Calculated properties

With DFT (PBEsol), we obtain for Li3BiS4 (I-42m) (remark: doubtful) an electron effective mass m* of 0.68 m₀.
Calculations on VIrCo (P63/mmc) ((0001) in-plane biaxial strain of +0.75%) with MACE-MPA-0 (machine-learned potential) yield a volume of 12.7 Å^3/atom.
With HSE06 hybrid DFT, we obtain for AlGa3Te6 (P1) a calculated bandgap energy of 1.49 eV.
With DFT (PBEsol), we obtain for corundum-type Ga2O3 a static ε_r of 15.0. In the lab, Ga2O3 (alpha, corundum, R-3c) shows a static permittivity of 12.14 (film, in the basal plane, 300 K, infrared ellipsometry with LST relation).
Calculations on CsRbCaBrI3 (Imm2) with r2SCAN meta-GGA (remark: without LO-TO splitting) yield a highest optical phonon frequency at Γ of 214 1/cm.
Calculations on Mg3Pt6Co2Ni (C2/m) with HSE06 hybrid DFT (remark: doubtful: the cell isn't fully relaxed) yield a magnetic moment per atom of 0.55 μB/atom.
With HSE06 hybrid DFT, we obtain for HgPbS2 (Cm) (remark: without LO-TO splitting) a highest optical phonon frequency at Γ of 283 1/cm.
With AM05, we obtain for Sc3S2 (R-3m) (+2.25% [11-20]/[0001] shear strain) a near-Fermi-level density of states (DOS, window half-width ≈ 0.2 eV) of 0.964 states/eV per atom.